Calculated properties

[RPBE] hcp Re (P63/mmc) (remark: not checked against measurements; the phonons aren't converged; the lattice has imaginary phonons at 295 K in one or more functionals): λ = 0.725, λtr along the a axis = 0.659, λtr along the c axis = 0.767, ω_log = 14.2 meV [lab value: electron–phonon coupling constant = 0.46 (by McMillan's formula, McMillan formula from Tc and Debye temperature)]
[r²SCAN + SOC] cubic InCu4Mg (F-43m, no. 216) (remark: not checked against measurements): λ = 0.371, transport EPC constant λtr = 0.368, ω_log = 13.6 meV
[r²SCAN] PdAl (P213) (remark: not checked against measurements): λ = 0.210, transport EPC constant λtr = 0.213, ω_log = 20.9 meV
[r²SCAN + SOC] cubic SnPd2Li (Fm-3m, no. 225) (remark: not checked against measurements; the phonons aren't converged; the lattice has imaginary phonons at 295 K in one or more functionals): λ = 0.458, transport EPC constant λtr = 0.523, ω_log = 8.45 meV
[r²SCAN + SOC] ZrCo2Si2 (I4/mmm) (remark: not checked against measurements): λ = 0.214, λtr along the a axis = 0.239, λtr along the c axis = 0.221, ω_log = 25.1 meV
[GGA-PBEsol] B2 ruthenium aluminide (Pm-3m, no. 221) (remark: not checked against measurements): λ = 0.360, transport EPC constant λtr = 0.382, ω_log = 19.0 meV
[RPBE] tetragonal Mo5Si3 (I4/mcm) (remark: not checked against measurements): λ = 0.489, λtr along the a axis = 0.465, λtr along the c axis = 0.486, ω_log = 21.1 meV
[r²SCAN] RhSi (Pnma) (remark: not checked against measurements): λ = 0.324, λtr along the a axis = 0.369, electron–phonon transport coupling parameter λtr for current along b = 0.308, λtr along the c axis = 0.355, ω_log = 14.9 meV
[RPBE] hexagonal Cu2La (P6/mmm, no. 191) (remark: not checked against measurements): λ = 0.399, λtr along the a axis = 0.389, λtr along the c axis = 0.396, ω_log = 9.15 meV
[RPBE] TiAl3-type Ni3Ta (remark: not checked against measurements): λ = 0.156, λtr along the a axis = 0.162, λtr along the c axis = 0.169, ω_log = 18.4 meV
[GGA-PBEsol] Heusler InNi2Mg (remark: not checked against measurements): λ = 0.242, transport EPC constant λtr = 0.263, ω_log = 12.0 meV
[RPBE] hexagonal rhenium diboride (P63/mmc, no. 194) (remark: not checked against measurements): λ = 0.223, λtr along the a axis = 0.274, λtr along the c axis = 0.251, ω_log = 33.8 meV